First-principles data

Q: What does GGA-PBEsol give for NiAuAl$_{2}$ (P3m1)?
A: The elastic stiffness coefficient c$_{13}$ is 100.5 GPa, the elastic stiffness coefficient c$_{33}$ is 237.1 GPa, the elastic stiffness coefficient c$_{44}$ is 46.13 GPa, the Drude ħω_p (rms average over x, y and z) is 6.317 eV, the bare in-plane plasma frequency ω$_{p}$,ab is 6.125 eV and the Drude plasma energy ħω_p along the c axis is 6.683 eV.

Q: What does BLYP give for ScInS$_{2}$ (R3m) (under biaxial strain of -1.2% in the (0001) plane)?
A: The calculated E$_{g}$ is 0.54 eV.

Q: What does r2SCAN+D3(BJ) give for InGa$_{3}$AlAs$_{5}$ (R3m)?
A: The orientationally averaged effective hole mass (harmonic average) is 0.165 m₀.

Task: estimate the r2SCAN+rVV10 result for TaRhPtCu (F$\bar{4}$3m).
Answer: ΔE$_{f}$ -0.45 eV/atom

Task: estimate the MACE-MPA-0 (machine-learned potential) result for NiAgTe (P4/nmm).
Answer: lowest q = 0 optical phonon frequency ν$_{opt}$ (minus sign if imaginary) 41.12 1/cm

Task: estimate the PET-OMat-S (machine-learned potential) result for BaAuGaSn2 (I4mm).
Answer: average volume per atom 27.1 A^3/atom

Q: What does GGA-PBEsol give for RhPtAl$_{2}$ (Pmmm)?
A: The energy per atom referenced to the I4/mmm structure is 6.27 meV atom⁻¹, the Poisson's ratio (Hill) is 0.340, the aggregate compressional wave velocity V$_{P}$ is 5.377 km/s, the S-wave velocity of the polycrystalline material is 2.650 km/s and the Debye characteristic temperature from elastic data is 370.0 K.

Q: What does RPA@r2SCAN give for L12 Ag$_{3}$Mg?
A: The ΔE$_{f}$ is -0.13 eV/atom.

Q: What does r²SCAN give for Ga5As4Sb (I-4m2)?
A: The theoretical density is 5.347 g/cm³, the average nearest-neighbour interatomic distance is 2.483 Å, the lattice parameter a is 4.077 Å, the c-axis lattice parameter is 28.78 Å and the average distance from the Ga site to its 4 nearest neighbors is 2.496 Å.

Q: What does GGA-PBEsol give for In$_{3}$Ga$_{3}$P$_{4}$As$_{2}$ (P3m1)?
A: The elastic stiffness coefficient c$_{44}$ is 29.08 GPa, the Poisson's ratio (Hill) is 0.277, the calculated Vickers hardness (empirical relation) is 5.454 GPa, the aggregate compressional wave velocity V$_{P}$ is 4.905 km/s, the S-wave velocity of the polycrystalline material is 2.727 km/s and the Debye characteristic temperature from elastic data is 315.3 K.

Task: estimate the sX-LDA result for SiP (R-3m) (+2% biaxial strain in the (0001) plane, other dimensions held).
Answer: calculated E$_{g}$^dir 1.840 eV
In experiments on unstrained SiP (Cmc21), the band gap is 1.71 eV.

Q: What does PET-OMat-S (machine-learned potential) give for HgGa4As4Te (R3m)?
A: The average volume per atom is 26.0 A^3/atom.

Task: estimate the r2SCAN+rVV10 result for BaPt$_{2}$Sn$_{2}$ (I4/mmm).
Answer: ΔE$_{f}$ -0.77 eV/atom

Q: What does DD-RSH-CAM give for Li$_{2}$TiN$_{2}$ (P$\bar{3}$m1) (+2.4% [1$\bar{1}$00] uniaxial strain, lateral dimensions fixed)?
A: The calculated E$_{g}$^dir is 2.858 eV.

Q: What does PBEsol+D3 give for ordered Sr$_{0.25}$Ca$_{0.75}$Cl$_{2}$ (Pm$\bar{3}$m)?
A: The CBM effective mass is 0.66 m₀.

Q: What does PET-OMat-S (machine-learned potential) give for Ca$_{2}$CdP$_{2}$ (P3m1) (remark: without LO-TO splitting)?
A: The maximum zone-center phonon frequency (no LO-TO splitting) is 301 1/cm.